Crystal & Space group & System & Functional & Remark & Result & observed \\
\hline
hexagonal diamond silicon & - & (10-11) surface plane, 13.2 Å slab, dangling bonds saturated with H & HSE12s & - & calculated smallest valence-to-conduction band gap at the same k-point 1.630 eV & bulk Si (Fd-3m): smallest direct gap = 3.4 eV (298 K, at Γ) \\
orthorhombic Ba$_{3}$GeO & No. 62 & (100) surface plane, 11.3 Å thick film & sX-LDA & doubtful: the gap is so narrow that the bands may be crossed or inverted & calculated smallest valence-to-conduction band gap at the same k-point 0.062 eV & Ba3GeO (Pnma): optical gap = 0.58 eV (at an unstated temperature, by diffuse reflectance, on a polycrystal) \\
monoclinic TaZrO$_{4}$ & No. 14 & (001) surface plane, 10.5 Å thick film & DFT-r2SCAN & - & calculated smallest valence-to-conduction band gap at the same k-point 0.625 eV & - \\
Rb5AgAs2 & R-3m & - & MS1 & - & calculated smallest valence-to-conduction band gap at the same k-point 1.274 eV & - \\
Sc2CrH6 & Fm-3m & (111) surface, 15.0 Å film & DFT-HSE06 & - & calculated smallest valence-to-conduction band gap at the same k-point 1.585 eV & - \\
monoclinic SnCd$_{2}$Br$_{6}$ & No. 12 & - & HISS+SOC & - & calculated smallest valence-to-conduction band gap at the same k-point 3.793 eV & - \\
monoclinic HgCu$_{2}$GeSSe$_{3}$ & No. 8 & (010) surface plane, 16.1 Å thick film & DFT-HSE06 & - & calculated smallest valence-to-conduction band gap at the same k-point 1.153 eV & - \\
ScSbSe2Te & Cm & sheet, 1 layer & N12 & - & calculated smallest valence-to-conduction band gap at the same k-point 0.918 eV & - \\
TiSnPtSe6 & P312 & - & DFT-HSE06 & - & calculated smallest valence-to-conduction band gap at the same k-point 1.145 eV; m$_{h}$* (harmonic average over directions) 0.559 mₑ & - \\
rhombohedral Al$_{3}$In$_{2}$P$_{5}$ & No. 160 & (11-20) surface plane, 6.0 Å thick film & PBEsol+D3(BJ) & - & calculated smallest valence-to-conduction band gap at the same k-point 0.529 eV & - \\
MgCdZn3Te5 & Imm2 & - & DFT-HSE06 & - & calculated smallest valence-to-conduction band gap at the same k-point 2.106 eV & - \\
dicopper tin trisulfide & - & (010) film, about 11 Å thick, orientation given in the ordered crystal's axes, with selenium in place of the outermost sulfur & DFT-HSE06 & - & calculated smallest valence-to-conduction band gap at the same k-point 0.818 eV & - \\
rhombohedral CdMgSTe & No. 160 & (11-20) surface plane, 4.3 Å thick film & HISS+SOC & - & calculated smallest valence-to-conduction band gap at the same k-point 3.653 eV & - \\
trigonal scandium(III) sulfide & No. 164 & - & DFT (LDA) & - & calculated smallest valence-to-conduction band gap at the same k-point 2.184 eV & Sc2S3 (Fddd): band gap = 2.8 eV \\
tetragonal BeSr$_{3}$N$_{2}$O & No. 123 & (110) surface plane, 5.3 Å thick film & DFT-HSE06 & - & calculated smallest valence-to-conduction band gap at the same k-point 1.687 eV & - \\
scheelite-type scandium vanadate & - & (001) surface plane, 5.3 Å thick film & HISS & - & calculated smallest valence-to-conduction band gap at the same k-point 5.507 eV & bulk ScVO4 (I41/amd): optical gap = 3.49 eV (77 K, lowest band of the luminescence excitation spectrum) \\
NaLiTe & P4/nmm & (100) surface, 13.4 Å film & DFT-HSE06 & - & calculated smallest valence-to-conduction band gap at the same k-point 2.779 eV & - \\
monoclinic Ge$_{5}$Si & No. 11 & (001) surface plane, 9.7 Å slab, dangling bonds saturated with H & DFT-HSE06 & - & calculated smallest valence-to-conduction band gap at the same k-point 1.295 eV; γ (relative to bulk and molecular H$_{2}$) 0.166 J m-2 & - \\
MgPbSSe & P-6m2 & (11-20) surface, 7.9 Å film & HSE06@PBE & - & calculated smallest valence-to-conduction band gap at the same k-point 2.290 eV & - \\
Mg2SeTe & P3m1 & (11-20) surface, 8.8 Å film & DFT-r2SCAN & - & calculated smallest valence-to-conduction band gap at the same k-point 3.174 eV & - \\
orthorhombic HgCdS$_{2}$ & No. 33 & (100) surface plane, 3.6 Å thick film & sX-LDA & - & calculated smallest valence-to-conduction band gap at the same k-point 2.093 eV & - \\
orthorhombic cesium selenide & No. 43 & (010) surface plane, 14.4 Å thick film & DFT-HSE06 & - & calculated smallest valence-to-conduction band gap at the same k-point 2.541 eV & - \\
BaSbSe2F & P21/c & sheet, 2 layers & EV93 & - & calculated smallest valence-to-conduction band gap at the same k-point 1.501 eV & - \\
PdSnSe4 & C2/m & sheet, 2 layers & HSE06+D3 & - & calculated smallest valence-to-conduction band gap at the same k-point 1.395 eV & - \\